Calculated properties

## Fe3Co10Pt (space group P3m1)
SevenNet-l3i5 (machine-learned potential) results
bulk modulus: 83 GPa

## cubic rubidium copper trifluoride
GGA-PBEsol results
bulk modulus: 83 GPa

## Si (space group Ia-3)
GGA-PBE results
bulk modulus: 85 GPa
measured: bulk modulus = 117 GPa (Si-III (bc8), pressure derivative fixed at 5, compression)

## GaAs (gallium arsenide) (space group P63/mmc)
GGA-PBE results
bulk modulus: 71 GPa
measured: GaAs (F-43m): bulk modulus = 74.8 GPa

## α-tungsten
PET-OMAD-S (machine-learned potential) results
bulk modulus: 295 GPa
measured: bulk modulus = 299 GPa (single crystal, from elastic constants)

## Zn4S3Te (space group P3m1)
r2SCAN+D3(BJ) results
bulk modulus: 71 GPa

## WAs2 (tungsten diarsenide) (space group P63/mmc)
GGA-PBEsol results
bulk modulus: 115 GPa

## Mn2CoPdGe2 (space group P-6m2)
MACE-MPA-0 (machine-learned potential) results
bulk modulus: 131 GPa

## MoTi2Al (space group Fm-3m)
DFT-LDA results
bulk modulus: 169 GPa

## ScGaAlN3 (space group P3m1)
DFT-LDA results
bulk modulus: 247 GPa

## MgAg6Cl8 (space group Fm-3m)
GFN1-xTB (tight binding) results
bulk modulus: 56 GPa

## Mg2AsCl (space group R3m)
PBE+D3(BJ) results
bulk modulus: 30 GPa